With PBEsol, we obtain for Zr6TcSb2 in P-62m a density of 7.77 g/cm³ and a states at Fermi level of 1.12 per eV per atom.
With r2SCAN, we obtain for Zr2B2N in No. 166 a volume of 11.0 Å³ per atom.
Calculations on RbY(TeO3)2 in No. 14 (temperature: 300) with Boltzmann equation in PET-MAD, on a structure that the potential relaxed and DFT didn't yield a mean lattice thermal conductivity at 300 K by the Boltzmann equation in a learned potential of 0.77 W/(m K), a lattice thermal conductivity in its best direction at 300 K by the Boltzmann equation in a learned potential of 1.01 W/(m K), a lattice thermal conductivity in its worst direction at 300 K by the Boltzmann equation in a learned potential of 0.63 W/(m K), a ratio of the best direction's lattice thermal conductivity to the worst's at 300 K by the Boltzmann equation in a learned potential of 1.60, a mean lattice thermal conductivity with one isotope of each element at 300 K by the Boltzmann equation in a learned potential of 0.77 W/(m K) and a mean width of the phonons, as a share of their frequency, at 300 K by the Boltzmann equation in a learned potential of 7.4 %.
Calculations on YSeS in No. 63 with r2SCAN+rVV10 yield a formation energy of -1.95 eV per atom.
Calculations on ThSi2-type barium digermanide with r2SCAN yield a width of the hyperbolic range of photon energy of 0.00 eV, a chroma C* of 9, a lightness L* of 67, a redness a* of 8, a yellowness b* of -2 and a least plasma energy over polarisations of 2.35 eV.
With r2SCAN, we obtain for YMgPd in No. 189 a net magnetic moment of 0.00 μB per atom.
Experiment gives MgTa2O6 (P42/mnm) a band gap of 4.28 eV (absorption edge in optical transmission). With PBE0, we obtain for magnesium ditantalate in No. 162 a calculated band gap of 6.04 eV.
Calculations on ScGaBr6 in P312 with r2SCAN+D4 yield a volume of 29.7 Å³ per atom.
Calculations on PbSeF6 in No. 148 with r2SCAN yield a net magnetic moment of 0.00 μB per atom.
Calculations on KZnPS4 in No. 23 with r2SCAN+rVV10 yield a density of 2.53 g/cm³ and a cohesive energy of 3.48 eV/atom.
Calculations on ordered Cs0.5Na0.5BF4 in No. 148 with r2SCAN yield a net magnetic moment of 0.00 μB per atom.
With r2SCAN, we obtain for LiSrLuN2 in No. 156 a density of 6.47 g/cm³, an energy above competing phases of 33 meV/atom and a cohesive energy of 4.62 eV/atom.